| Crystal | Symmetry | Case | Functional | Remark | Result | experimental value |
|---|---|---|---|---|---|---|
| PbGeSe3 | R3m, no. 160 | in the PbSiSe3 lattice | DFT (LDA) | - | average DOS within approximately ±0.2 eV of the Fermi level 0.329 states/eV per atom | - |
| CdSc2S4 | I-4, no. 82 | in the CdAl2S4 lattice | DFT-PBE | - | min. optical phonon freq. at Γ (imag. as negative) 70.12 cm⁻¹; average ε∞ 6.052; directionally averaged long-wavelength refractive index 2.460; refractive index difference ne − no -0.056 | - |
| Ba3SnO4 | - | sheet, +1% uniaxial strain along a shortest lattice vector | HSE06@PBE | doubtful | ionization potential 4.19 eV | - |
| FeCo2Mn | P4mm, no. 99 | - | DFT-r2SCAN | - | net spin moment 2.40 μB per atom | - |
| AgBiCl4 | C2/m, no. 12 | - | optB88-vdW | - | calculated minimum direct band gap 1.625 eV | - |
| In4GaAlN6 | Cm, no. 8 | uniaxial strain ε = -2% along [001] | DFT-PBEsol | - | energy difference ΔE with respect to the unstrained lattice 2.899 meV atom⁻¹; uniaxial stress (+ tensile, − compressive) -3.253 GPa | - |
| delta-NbN | - | in the ZrN lattice | DFT-PBE | - | bulk modulus B 178 GPa | unstrained NbN (Fm-3m): bulk modulus 348 GPa |
| Cs2YAgF6 | Fm-3m, no. 225 | biaxial ε∥ = +1.5%, (110) plane | PET-MAD-S 1.6 (machine-learned potential) | - | cell volume per atom 20.0 Å³ per atom | - |
| Ca2RuTaO6 | P4/mmm, no. 123 | pressure: 12 GPa | PET-OMat-S (machine-learned potential) | - | cell volume per atom 11.9 Å³ per atom | - |
| Cd3HgTe4 | P-43m, no. 215 | - | DFT-PBEsol | - | bulk modulus B 42 GPa | - |
| BiSbSe2Te | R3m, no. 160 | - | PET-MAD-S 1.6+D3(BJ) (machine-learned potential) | - | min. optical phonon freq. at Γ (imag. as negative) 49.03 cm⁻¹ | - |
| V2Te3 | R-3, no. 148 | - | PET-OMat-S (machine-learned potential) | - | formation energy -0.31 eV/atom | - |